DFT results

r²SCAN+rVV10+SOC gives Bi at the Hg position (BiHg) in montroydite (HgO) (space group Pnma, no. 62) (1 in 16) a computed widest DOS gap near the Fermi level E_F of 0.923 eV and a computed highest occupied to lowest unoccupied eigenvalue gap of 0.000 eV. In experiments on undoped HgO (Pnma), the band gap is 1.9 eV (powder).
r²SCAN predicts that a neutral Sn-site vacancy (VSn) in a sheet of lithium tin bromide (LiSnBr₃) (20-atom cell) (remark: doubtful) has an electron affinity of 5.12 eV.
HSE06 gives N at the O position (NO) (site 7 of 9) in titanium niobium oxide (TiNbO₄) (space group Cm, no. 8) (4.17% N) (remark: doubtful: the result may have an error that comes from the set-up or the analysis) a density of states within about 0.4 eV of the Fermi energy of 0.190 states/eV per atom.
r²SCAN+D3(BJ) gives a neutral sulfur-on-rhenium antisite defect (next to 6 S) in MoReS3Se (space group Cm) (24-atom supercell) a density of states within about 0.4 eV of the Fermi energy of 0.314 states/eV per atom.
EAM (force field) predicts that the (101) surface of Zr3Fe2Cu (space group P4/mmm) (8.9 Å film) has a surface energy γ of 2.53 J m⁻².
HSE06 gives the (110) facet of rubidium lead oxide (Rb₂PbO₃) (space group Pnma, no. 62) (7.9 Å film) a computed band gap of 3.17 eV.
BLYP predicts that Cd at the Tl position (CdTl) in CrVO4-type TlPO₄ (1 in 6) (remark: doubtful: it includes the strain energy of another functional's geometry) has a substitution energy E_sub of -0.68 eV.
PET-MAD-S 1.6 (machine-learned potential) predicts that Sc at the Hf position (ScHf) (14-fold site) in Hf-Ni-Cu-Al compound Hf₂NiCu₃Al₂ (space group P3m1, no. 156) (1 in 8) has a substitution energy E_sub of -0.08 eV.
PBEsol predicts that the (100) facet of cadmium tin selenide (CdSn₄Se₅) (space group I4/m, no. 87) (9.3 Å film) has a surface energy γ of 0.34 J m⁻².
LDA predicts that the (100) facet of aluminum tin sulfide (AlSnS₂) (space group I4/mcm, no. 140) (11.7 Å film) (remark: doubtful) has a density of states within about 0.2 eV of the Fermi energy of 0.262 states/eV per atom.
MACE-MPA-0 (machine-learned potential) predicts that a neutral O-site vacancy (VO) (site 3 of 4) in cesium lithium cadmium oxide (CsLiCd₃O₄) (space group Cm, no. 8) (27-atom cell, from the pure elements) has an E_f of 3.24 eV.
PET-OMat-S (machine-learned potential) gives a neutral P-on-Al antisite (site 2 of 4) in Al4PAs3 (space group Pmn21) (32-atom cell, from the pure elements) an E_f of 2.53 eV.
PET-OMat-S (machine-learned potential) gives Y₂S₂Te (space group Immm, no. 71) a Voigt–Reuss–Hill shear modulus of 22.05 GPa, an E_Hill of 57.24 GPa, a Poisson's ratio (Hill) of 0.298, a longitudinal sound velocity v_l (polycrystalline) of 4.359 km/s, a S-wave velocity of the polycrystalline material of 2.339 km/s and a Debye characteristic temperature from elastic data of 249.0 K.
MACE-MPA-0 (machine-learned potential) gives the Zr-Rh compound ZrRh₂ (space group Pnma, no. 62) (remark: without LO-TO splitting) a highest Γ-point phonon frequency of 208 cm^-1.
r²SCAN predicts that the (001) surface of bct Sn (space group I4/mmm) (21.9 Å film) has an E_vac − E_F of 4.23 eV. Experimentally, Sn (γ) has a work function of 4.38 eV (outgassed surface, photoelectric threshold).
r²SCAN predicts that the Rb₂Sb₂Al₂O₇(101̄1) surface (space group P3̄m1, no. 164) (12.7 Å film) has an electron affinity of 2.47 eV.
r²SCAN+SOC predicts that the (001) facet of lanthanum antimonide (La₂Sb) (space group Pnma, no. 62) (21.0 Å film) has an E_vac − E_F of 2.68 eV.
PBEsol predicts that zinc tin oxide (ZnSnO₃) (space group Pnma, no. 62) has an E_f of -1.59 eV atom⁻¹.
r²SCAN predicts that Ge at the Sb position (GeSb) in scandium hafnium antimonide (Sc₃Hf₂Sb₃) (space group P6₃/mcm, no. 193) (1 in 12) has a unit-cell parameter a of 8.429 Å, a lattice parameter c of 5.785 Å, a ⟨d_NN⟩ (dopant site, 11-fold coordination) of 3.024 Å and a relative change in volume per atom of -1.031 %.
SevenNet-0 (machine-learned potential) gives the (110) surface of Zr3ZnO (space group Cmcm) (6.5 Å film) a surface energy γ of 1.10 J m⁻².
r²SCAN+rVV10 gives the (001) surface of Tl2TeCl2Br4 (space group C2/m) (12.1 Å film) a computed minimum direct band gap of 2.493 eV.
optB86b-vdW gives the (101) facet of barium calcium antimonide (BaCaSb) (space group P4/nmm, no. 129) (12.9 Å film) an E_vac − E_F of 3.32 eV.
HSE06 gives the hexagonal HoH₃O₃(0001) surface (3.5 Å film) an ionization potential of 6.75 eV.
optPBE-vdW predicts that the (100) facet of Y-Ni-Al compound YNi₂Al₂ (space group I4/mmm, no. 139) (8.1 Å film) (remark: doubtful: it includes the strain energy of another functional's geometry) has a surface energy γ of 1.52 J m⁻².
r²SCAN+SOC gives the Hf-Au-Al compound HfAu₂Al (space group Fm3̄m, no. 225) a density of states within about 0.4 eV of the Fermi energy of 0.272 states/eV per atom.
PET-OMat-S (machine-learned potential) gives AgPSe (space group Pnma, no. 62) a bulk modulus B_0 of 45 GPa.
r²SCAN predicts that a neutral Sc vacancy in Sc2CrSbO8 (space group Cmmm) (24-atom cell) has a mean outward relaxation of the nearest neighbours around the defect of 0.085 Å and a max. displacement of host atoms of 0.305 Å.
HSE06 predicts that the (010) surface of Li2CaBr4 (space group C2/m) (8.5 Å film) has an electron affinity of 2.14 eV.
HSE06 predicts that strontium calcium mercury arsenide (SrCaHgAs₂) (space group Cmc2₁, no. 36) has a computed minimum direct band gap of 0.742 eV.
HSE06 gives the (010) surface of Sc2AlNbO7 (space group Cm) (4.4 Å film) a surface energy γ of 1.38 J m⁻².
HSEsol gives La at the Y position (LaY) (next to 10 Ga and 3 Ni) in Y-Ru-Ni-Ga compound Y₂RuNiGa₄ (space group Amm2, no. 38) (1 in 8) a density of states within about 0.4 eV of the Fermi energy of 0.455 states/eV per atom.
r²SCAN gives the (110) facet of Zr-Ir-Co-Zn compound ZrIrCoZn (space group F4̄3m, no. 216) (10.8 Å film) a density of states within about 0.2 eV of the Fermi energy of 0.627 states/eV per atom.